LDA gives zincblende AlN with 8.33% of the cations replaced by Hf and 8.33% of the anions by C (relaxed lattice parameters and positions (zero stress), one Al44Hf4C4N44 SQS, no configurational averaging) (remark: not checked against measurements) a lattice constant a of 4.402 Å. r²SCAN predicts that orthorhombic Sn2PdLa (Cmcm) (b > c > a) has a lattice constant a of 4.554 Å, a lattice constant b of 19.190 Å and a lattice constant c of 4.647 Å. r²SCAN gives orthorhombic PdBaSb2 (Cmcm) (b > c > a) (remark: without dispersion, so weakly bound layers or chains may lie too far apart) a lattice constant a of 4.942 Å, a lattice constant b of 18.643 Å and a lattice constant c of 4.946 Å. Experiment gives it a = 4.877, b = 18.583, c = 4.889 Å (X-ray diffraction, on the paper's own axes). r²SCAN gives vacancy-compensated Zr-doped GaN in the layered hexagonal phase, kept flat, with 12.5% Zr and 4.17% vacancies per cation site (relaxed lattice parameters and positions (zero stress), one Ga40Zr6N48 SQS, no configurational averaging) (remark: not checked against measurements) a lattice constant a of 3.357 Å and a lattice constant c of 4.748 Å. GGA-PBEsol gives a periodic stack of TiO2 and ZrO2 (110) layers sharing one rutile lattice (layers alternately 2 and 1 cation planes thick, unstressed P-1 cell, parent rutile coordinate system with a ≤ b) (remark: not checked against measurements; the rutile cell can't hold a distortion that may lower it) a lattice constant a of 4.708 Å, a lattice constant b of 4.721 Å, a lattice constant c of 3.068 Å, a volume per formula unit of 34.07 Å³ and a largest deviation of a cell angle from 90° of 1.8 degrees. HSE predicts that Al-doped wurtzite ZnO with Al on 12.5% of cation sites and charge-compensating vacancies on 6.25% of cation sites (relaxed lattice parameters and positions (zero stress), one Zn39Al6O48 SQS, no configurational averaging) (remark: not checked against measurements) has a lattice constant a of 3.229 Å and a lattice constant c of 5.170 Å. GGA-PBEsol predicts that GaN (wurtzite), B content 16.7% of cation sites ((0001) film, +2% biaxial strain, one Ga40B8N48 SQS) (remark: not checked against measurements) has a lattice constant a of 3.135 Å and a lattice constant c of 4.980 Å. r2SCAN+rVV10 gives Al0.75Sc0.25N (wurtzite), Gd content 4.17% of cation sites (relaxed lattice parameters and positions (zero stress), one Al34Sc12Gd2N48 SQS, no configurational averaging) (remark: not checked against measurements) a lattice constant a of 3.250 Å and a lattice constant c of 5.034 Å. r²SCAN predicts that rock salt AlN with Zn on 6.25% of the cation sites and W on 2.08% of the cation sites (stress-free, one quasi-random Al44Zn3WN48 cell) (remark: not checked against measurements) has a lattice constant a of 4.068 Å. r²SCAN predicts that tetragonal RhMg2 (I4/mmm) has a lattice constant a of 3.1839 Å and a lattice constant c of 9.9884 Å. r2SCAN+rVV10 predicts that rocksalt-structured ZnO with 4.17% of its cation sites taken by Na and 4.17% by Sc (relaxed lattice parameters and positions (zero stress), one Zn44Na2Sc2O48 SQS, no configurational averaging) (remark: not checked against measurements) has a lattice constant a of 4.272 Å. r²SCAN predicts that Lu/Ta co-substituted Pca2₁ ZrO2 (Lu on 3.12% of cation sites, Ta on 3.12% of cation sites) (relaxed lattice parameters and positions (zero stress), one Zr30LuTaO64 SQS, no configurational averaging) (remark: not checked against measurements) has a lattice constant a of 5.286 Å, a lattice constant b of 5.072 Å and a lattice constant c of 5.098 Å. r2SCAN+rVV10 gives rock-salt MgO ((111) film clamped to the lattice of TiN, space group R-3m, pseudocubic axes a ≤ b ≤ c) (remark: not checked against measurements; functionals give different space groups) a lattice constant a of 4.207 Å, a lattice constant b of 4.207 Å, a lattice constant c of 4.207 Å, a volume per formula unit of 18.62 Å³ and a largest deviation of a cell angle from 90° of 0.5 degrees. GGA-PBEsol predicts that tetragonal RhTi2 (I4/mmm) has a lattice constant a of 3.033 Å and a lattice constant c of 9.686 Å. As measured, it has a = 3.078, c = 9.882 Å (MoSi2 type). r2SCAN+rVV10 predicts that oxygen-deficient Mg-doped rutile TiO2 (1 Ti-site Mg and 1 O vacancy in 8 f.u.) (coherent (110) epitaxy on SnO2, most stable of the configurations tested, P1, ideal rutile setting with a ≤ b) (remark: not checked against measurements; for one orientation of the dopants) has a lattice constant a of 4.585 Å, a lattice constant b of 4.603 Å, a lattice constant c of 3.201 Å, a volume per formula unit of 33.76 Å³ and a largest deviation of a cell angle from 90° of 2.3 degrees. LDA predicts that wurtzite GaN alloyed with Ca and Ta at 25% and 12.5% of the cation sites, respectively (relaxed lattice parameters and positions (zero stress), one Ga30Ca12Ta6N48 SQS, no configurational averaging) (remark: not checked against measurements) has a lattice constant a of 3.326 Å and a lattice constant c of 5.338 Å.